Computed values

| compound | space group | case | lab value | functional | band gap calculated with the PBEsol functional [eV] |
|---|---|---|---|---|---|
| YPt2Si2 | P4/nmm, No. 129 | compare: elements | band gap = 0 eV (a metal, no gap) | PBEsol | 0.00 |